Task: estimate the WC result for Al3GaSe6 (#146).
Answer: cell volume per atom 20.9 A^3/atom

Q: What does DFT-PBE give for NbMoN2 (#194) ((0001)-plane biaxial strain: -3%)?
A: The cell volume per atom is 10.0 A^3/atom.

Q: What does MACE-MPA-0 (machine-learned potential) give for Li2SbNbO6 (R-3) (+1.5% uniaxial strain along [0001])?
A: The cell volume per atom is 11.1 A^3/atom.

Task: estimate the DFT-PBE result for LaY2LuO6 (Cm) (-0.75% biaxial strain in the (100) plane).
Answer: cell volume per atom 14.4 A^3/atom

Q: What does LAK give for ScInN2 (P4/mmm) (-0.5% uniaxial strain along [110])?
A: The cell volume per atom is 12.4 A^3/atom.

Q: What does r2SCAN+rVV10 give for NbMoSSe3 (P3m1)?
A: The cell volume per atom is 20.8 A^3/atom.

Q: What does PET-MAD-S 1.6 (machine-learned potential) give for Sn2GeSiO8 (#160)?
A: The cell volume per atom is 23.2 A^3/atom.

Q: What does PET-OMAD-S+D3(BJ) (machine-learned potential) give for InGa3N4 (#8) ((100)-plane biaxial strain: -1.5%)?
A: The cell volume per atom is 11.9 A^3/atom.

Q: What does PET-OMat-S (machine-learned potential) give for La2C3 (I-43d)?
A: The cell volume per atom is 17.0 A^3/atom.
When it is measured, the volume is 17.14 Å³/atom (diffraction).

Task: estimate the EAM (force field) result for TaMo5 (#65).
Answer: cell volume per atom 15.9 A^3/atom

Task: estimate the DFT (r2SCAN) result for In2Ga3SbAs4 (#160).
Answer: cell volume per atom 26.3 A^3/atom

Task: estimate the PET-OMat-S (machine-learned potential) result for Sn3Ge5 (#156).
Answer: cell volume per atom 28.5 A^3/atom

Q: What does DFT (LDA) give for ZnGeO2 (#36) (P = 3 GPa)?
A: The cell volume per atom is 10.9 A^3/atom.

Q: What does MACE-MPA-0 (machine-learned potential) give for MgCdZnO3 (#156)?
A: The cell volume per atom is 13.8 A^3/atom.

Task: estimate the DFT (r2SCAN) result for WPdGe (#129).
Answer: cell volume per atom 16.1 A^3/atom

Q: What does PBEsol+D3(BJ) give for CdCl2 (#166)?
A: The cell volume per atom is 23.2 A^3/atom.
Measurements on it find a volume of 24.94 Å³/atom (diffraction).